DFT results

Crystal & Symmetry & Theory & Result & lab value \\
\hline
Bi1 K1 O6 Sn2 & P4/mmm, tetragonal & MACE-MPA-0 (machine-learned potential) & isotropic shear modulus μ (Hill approximation) 74.08 GPa; Young's modulus (Voigt–Reuss–Hill average) 189.3 GPa; elastic stiffness constant C$_{11}$ 245.7 GPa; elastic stiffness constant C$_{12}$ 75.33 GPa; elastic stiffness constant C$_{13}$ 87.51 GPa; elastic stiffness constant C$_{33}$ 289.9 GPa & - \\
ordered GaTe$_{0.5}$Se$_{0.5}$ & R3m, rhombohedral & PBE+D3(BJ) & isotropic shear modulus μ (Hill approximation) 18.81 GPa; Young's modulus (Voigt–Reuss–Hill average) 46.42 GPa; elastic stiffness constant C$_{11}$ 81.04 GPa; elastic stiffness constant C$_{12}$ 20.39 GPa; elastic stiffness constant C$_{13}$ 12.26 GPa & - \\
cubic ruthenium diselenide & - & LDA & isotropic shear modulus μ (Hill approximation) 104.3 GPa; Young's modulus (Voigt–Reuss–Hill average) 259.2 GPa; elastic stiffness constant C$_{11}$ 353.5 GPa; elastic stiffness constant C$_{12}$ 75.33 GPa; elastic stiffness constant C$_{44}$ 85.89 GPa & - \\
ScIn2GaO6 & R3 & MACE-MPA-0 (machine-learned potential) & isotropic shear modulus μ (Hill approximation) 70.48 GPa; Young's modulus (Voigt–Reuss–Hill average) 184.9 GPa; elastic stiffness constant C$_{11}$ 284.6 GPa; elastic stiffness constant C$_{12}$ 138.3 GPa; elastic stiffness constant C$_{13}$ 102.7 GPa; elastic stiffness constant C$_{33}$ 233.2 GPa & - \\
Hf3 N8 Sn3 & R$\bar{3}$m, rhombohedral & MACE-MPA-0 (machine-learned potential) & isotropic shear modulus μ (Hill approximation) 77.36 GPa; Young's modulus (Voigt–Reuss–Hill average) 200.1 GPa; elastic stiffness constant C$_{11}$ 298.4 GPa; elastic stiffness constant C$_{12}$ 116.0 GPa; elastic stiffness constant C$_{13}$ 88.63 GPa; elastic stiffness constant C$_{33}$ 274.2 GPa & - \\
Rh3Ag3Sb2 & P4mm & MACE-MPA-0 (machine-learned potential) & isotropic shear modulus μ (Hill approximation) 33.85 GPa; Young's modulus (Voigt–Reuss–Hill average) 91.93 GPa; elastic stiffness constant C$_{11}$ 163.0 GPa; elastic stiffness constant C$_{12}$ 96.46 GPa; elastic stiffness constant C$_{13}$ 86.13 GPa; elastic stiffness constant C$_{33}$ 123.1 GPa & - \\
wurtzite gallium phosphide & P6$_{3}$mc, hexagonal & PET-MAD-S 1.6 (machine-learned potential) & isotropic shear modulus μ (Hill approximation) 50.30 GPa; Young's modulus (Voigt–Reuss–Hill average) 124.6 GPa; elastic stiffness constant C$_{11}$ 152.8 GPa; elastic stiffness constant C$_{12}$ 50.72 GPa; elastic stiffness constant C$_{13}$ 32.29 GPa; elastic stiffness constant C$_{33}$ 178.8 GPa & GaP (F-43m): shear modulus = 56 GPa (polycrystal, 298 K), Young's modulus = 140 GPa \\
cubic magnesium germanide & - & PBEsol & isotropic shear modulus μ (Hill approximation) 43.61 GPa; Young's modulus (Voigt–Reuss–Hill average) 102.7 GPa; elastic stiffness constant C$_{11}$ 112.2 GPa; elastic stiffness constant C$_{12}$ 23.53 GPa; elastic stiffness constant C$_{44}$ 43.13 GPa; VRH Poisson's ratio 0.178 & shear modulus = 46.9 GPa (single crystal, isotropic average of measured single-crystal elastic constants), C11 = 117.9 GPa, C12 = 23 GPa (sound velocities), C44 = 47 GPa (single crystal, 298 K, adiabatic) \\